DFT results

| formula | space group | case | theory | remark | result | experiment |
|---|---|---|---|---|---|---|
| TlNbS3 | Pnma | - | MACE-MPA-0 (machine-learned potential) | doubtful: it relaxed to a cell whose proportions differ from the given one's by over 8% | ΔHf -0.75 eV/atom | - |
| W4Se5Te3 | P3m1 | -2.4% biaxial strain in the (0001) plane | PBE0@PBE | - | calculated smallest direct gap 2.208 eV | - |
| YFeNi4C8 | F-43m | - | PBE+rVV10L | doubtful: it includes the strain energy of another functional's geometry | ΔHf 0.83 eV/atom | - |
| Li3InN2 | No. 141 | - | DFT-PBEsol | - | volume 11.5 Å^3/atom | - |
| MnFeNi6 | No. 123 | - | DFT-PBEsol | - | unit-cell parameter a 3.499 Å; unit-cell parameter c 7.003 Å; ρ_calc 8.966 g/cc; mean distance to the closest neighbouring atom 2.461 Å; d_min(Fe–first shell) 2.456 Å; longest center-to-vertex distance in the Fe coordination polyhedron 2.474 Å | - |
| ordered Ge0.5Si2.5N4 | No. 82 | +1.5% isotropic strain within the (100) plane | DFT-PBE | - | volume 10.2 Å^3/atom | - |
| cubic potassium hexachlorostannate | No. 225 | +2% uniaxial strain parallel to [111] | DFT (r2SCAN) | - | calculated smallest direct gap 2.993 eV | - |
| CSi11 | No. 21 | - | DFT (r2SCAN) | - | density of states N(E) averaged over approximately EF ± 0.4 eV 0.322 states/eV per atom | - |
| WPt3 | No. 139 | - | DFT-PBE | without LO-TO splitting | top zone-centre optical mode 175 1/cm | - |
| Ga2NP | P-6m2 | on the lattice of Al2NP | rVV10 | - | mean distance to the closest neighbouring atom 2.092 Å; average of the 3 shortest interatomic distances from the Ga site 2.092 Å | - |
| Ti2Mo9Cu | No. 12 | +2.25% shear deformation between [100] and [001] | SevenNet-0 (machine-learned potential) | - | strain energy Es 0.875 meV atom⁻¹; shear stress component 0.800 GPa | - |
| ScGe2TaS6 | No. 225 | - | DFT-PBEsol | doubtful: it includes the strain energy of another functional's geometry | ΔHf -0.38 eV/atom | - |
| ScGaO3 | No. 161 | cell parameters taken from InGaO3 | DFT-PBEsol | without LO-TO splitting | top zone-centre optical mode 604 1/cm | - |
| perovskite cesium cadmium fluoride | - | -2.4% isotropic strain within the (001) plane | DFT-PBEsol | - | electron band mass 0.40 m0 | - |
| Ag3In2CoO6 | No. 12 | - | DFT (r2SCAN) | - | ΔHf -1.15 eV/atom | - |
| SrGeO3 (strontium germanate) | No. 155 | at 5 gigapascals | HSE06@PBE | - | calculated smallest direct gap 3.263 eV | SrGeO3 (cubic perovskite, Pm-3m) at ambient pressure: smallest direct gap 3.5 eV |
| PbSn | No. 166 | - | DFT (LDA) | - | density of states N(E) averaged over approximately EF ± 0.2 eV 0.500 states/eV per atom; average electron speed at the Fermi level 13.77 10⁵ m/s | - |
| In3GaP3As | No. 160 | - | DFT-PBE | - | calculated smallest direct gap 0.153 eV | - |
| BaCaZr2O6 | P4/mmm | on the lattice of BaSrZr2O6 | DFT-PBEsol | - | lowest optical-branch frequency at the BZ center (negative for an imaginary mode) -147.3 1/cm | - |
| ScGaAl2O6 | No. 164 | - | DFT-PBE | - | ΔHf -2.82 eV/atom | - |
| ordered Sn0.5Si0.5O2 | No. 164 | - | DFT-PBE | - | calculated smallest direct gap 1.654 eV | - |
| zinc-blende AlAs | F-43m | - | GFN1-xTB (tight binding) | - | G_Hill 27.50 GPa; Young's modulus E in the Hill approximation 72.47 GPa; single-crystal elastic constant C11 89.19 GPa; single-crystal elastic constant C12 54.79 GPa; single-crystal elastic constant C44 37.67 GPa | shear modulus 44 GPa, Young's modulus 116 GPa, C11 120.2 GPa, C12 57.2 GPa (zinc blende, 300 K), C44 59 GPa |
| ordered Si0.5Sn0.5 | No. 38 | - | DFT (r2SCAN) | doubtful | density of states N(E) averaged over approximately EF ± 0.2 eV 0.048 states/eV per atom | - |
| ordered AlP0.5As0.5 | No. 115 | (001) in-plane biaxial strain of +2.4%, no out-of-plane cell relaxation | optB86b-vdW | - | calculated smallest direct gap 1.452 eV | - |